First-principles data

P2Si3 (Imma, #74); DD-r2SCANH; calculated band gap 1.60 eV
ZrIn (P4/mmm); phonons alone in PBEsol, at 300 K; mean free path of electrons at 300 K 8.0 nm
beta-strontium bromide; HSE06; calculated band gap 5.39 eV
orthorhombic lanthanum rhodate; r²SCAN; volume 12.5 Å³ per atom [measured: volume = 12.43 Å³/atom (294 K, diffraction)]
LaTcSi (P4/nmm); r²SCAN; calculated band gap 0.00 eV
CaPb2Br6 (Immm); r²SCAN; electronic permittivity 4.52; lowest optical vibration 23 cm⁻¹; top vibration frequency 175 cm⁻¹
O8SiZr3 (I-42m, #121); r²SCAN; density 5.53 g/cm³; energy above competing phases 47 meV/atom; cohesive energy 7.24 eV/atom
MgP4Zr3 (Pm-3m, #221); r²SCAN; calculated band gap 0.00 eV